DFT results

Task: estimate the SG4 result for Pb$_2$SeTe (R3m, rhombohedral).
Answer: volume 39.8 Å³ per atom

Task: estimate the PBE0 result for chalcopyrite CuBSe$_2$.
Answer: computed smallest direct gap 3.074 eV

Q: What does DFT-PBEsol give for zinc molybdenum oxide (Zn$_3$MoO$_6$) (R3, rhombohedral) (+2% biaxial strain in the (0001) plane) (remark: doubtful: two programs disagree under PBEsol)?
A: The static dielectric constant is 16.2.

Task: estimate the DSH result for NaYAs$_2$O$_7$ (C2, monoclinic) (+2% uniaxial strain along [100], other dimensions held).
Answer: computed smallest direct gap 8.153 eV

Q: What does DFT-PBEsol give for MoPt4 (I4/m)?
A: The volume is 14.9 Å³ per atom.

Q: What does rev-vdW-DF2 give for Pb2GeSi7 (Imm2)?
A: The density of states within about 0.2 eV of the Fermi level is 0.070 states/eV per atom.

Task: estimate the DFT-r2SCAN result for La$_4$SeS$_3$F$_4$ (Fmm2, orthorhombic).
Answer: formation energy -3.38 eV per atom

Task: estimate the r²SCAN+rVV10 result for Nb$_6$Cr intermetallic (C2/m, monoclinic).
Answer: volume 17.0 Å³ per atom

Task: estimate the DFT-PBEsol result for cadmium mercury beryllium telluride (CdHg$_2$Be$_2$Te$_5$) (R3m, rhombohedral).
Answer: formation energy -0.18 eV per atom

Q: What does r²SCAN+D3(BJ)-ATM give for palladium zinc phosphide (Pd$_5$ZnP) (P4/mmm, tetragonal)?
A: The density of states within about 0.2 eV of the Fermi level is 0.337 states/eV per atom.

Q: What does revTPSS give for In$_2$Au$_2$Sn intermetallic (P$\bar{3}$m1, trigonal) (remark: doubtful)?
A: The density of states within about 0.2 eV of the Fermi level is 0.378 states/eV per atom.

Task: estimate the rVV10 result for manganese telluride (Mn$_3$Te$_4$) (R$\bar{3}$m, rhombohedral).
Answer: computed band gap 0.00 eV

Task: estimate the vdW-DF3-opt1 result for cobalt rhodium silicide (CoRhSi$_4$) (I422, tetragonal).
Answer: volume 13.2 Å³ per atom

Q: What does DFT-r2SCAN give for HfO2 (Pca21) (-2% biaxial strain in the (100) plane) (remark: without LO-TO splitting)?
A: The highest zone-center phonon is 764 cm⁻¹.
When unstrained HfO2 (P21/c) is measured, the highest zone-centre phonon is 773 cm⁻¹ (Raman scattering).

Q: What does PET-MAD-S 1.6 (machine-learned potential) give for CsScCdCl6 (P312)?
A: The shear modulus (Hill average) is 7.52 GPa, the Young's modulus (Hill average) is 19.77 GPa, the elastic constant C11 is 31.75 GPa, the elastic constant C12 is 14.74 GPa, the elastic constant C13 is 12.44 GPa and the elastic constant C33 is 21.62 GPa.

Q: What does r²SCAN+D4 give for Ag$_5$Cu$_3$ intermetallic (P4/mmm, tetragonal)?
A: The density of states within about 0.2 eV of the Fermi level is 0.263 states/eV per atom.

Q: What does HSE06@PBE give for cubic antiperovskite Li$_3$OBr?
A: The computed band gap is 5.99 eV.

Task: estimate the PET-OMat-S (machine-learned potential) result for cesium gold bromide (Cs$_3$Au$_2$Br) (Immm, orthorhombic) (at 1 GPa).
Answer: volume 46.5 Å³ per atom

Task: estimate the DFT-r2SCAN result for HgCd$_2$S$_2$Se (R3m, rhombohedral).
Answer: hole mass (harmonic mean over directions) 0.179 m_e

Q: What does MS2 give for TiRuAl2 (F-43m) (+2.4% biaxial strain in the (001) plane, other dimensions held)?
A: The computed smallest direct gap is 0.373 eV.

Task: estimate the DFT-PBEsol result for potassium silver yttrium chloride (KAg$_2$YCl$_6$) (R$\bar{3}$, rhombohedral).
Answer: static dielectric constant 7.7

Task: estimate the PBEsol+DMFT result for Ni7Ge (Fm-3m).
Answer: computed band gap 0.00 eV

Q: What does PET-OMAD-S (machine-learned potential) give for magnesium beryllium zinc selenide (MgBeZn$_2$Se$_4$) (R3m, rhombohedral)?
A: The elastic constant C44 is 21.60 GPa, the Poisson's ratio (Hill average) is 0.312, the longitudinal speed of sound in a polycrystal is 4.537 km/s, the transverse speed of sound in a polycrystal is 2.372 km/s and the elastic Debye temperature is 282.6 K.

Q: What does DFT (LDA) give for V3RuN (Pm-3m)?
A: The volume is 11.3 Å³ per atom.

Q: What does DFT-PBEsol give for silver yttrium indium iodide (Ag$_2$YInI$_6$) (R3, rhombohedral)?
A: The bulk modulus is 25 GPa.

Task: estimate the DFT-HSE06 result for SnGeSi (Imm2, orthorhombic).
Answer: computed smallest direct gap 0.620 eV

Q: What does DFT-PBEsol give for CaIrCuZn (R3m)?
A: The formation energy is -0.17 eV per atom.

Q: What does HISS give for CaCd$_4$Zn$_2$ intermetallic (I4/mmm, tetragonal)?
A: The density of states within about 0.2 eV of the Fermi level is 0.228 states/eV per atom.

Q: What does AM05 give for WMoRh$_2$ intermetallic (Pmm2, orthorhombic)?
A: The computed band gap is 0.00 eV.

Q: What does optPBE-vdW give for TiMo$_2$Si$_2$C$_5$ (R3m, rhombohedral)?
A: The density of states within about 0.2 eV of the Fermi level is 0.438 states/eV per atom.

Q: What does DFT-PBEsol give for strontium magnesium chromium oxide (Sr$_2$MgCrO$_6$) (I4/m, tetragonal)?
A: The volume is 11.4 Å³ per atom.

Q: What does r²SCAN+D3(BJ) give for hafnium tin titanium selenide (HfSnTiSe$_6$) (Cm, monoclinic)?
A: The density is 5.993 g/cm³, the mean distance to the nearest neighbour is 2.605 Å, the lattice constant a is 16.61 Å, the lattice constant b is 3.714 Å, the lattice constant c is 7.609 Å and the β of the conventional cell is 104.8 °.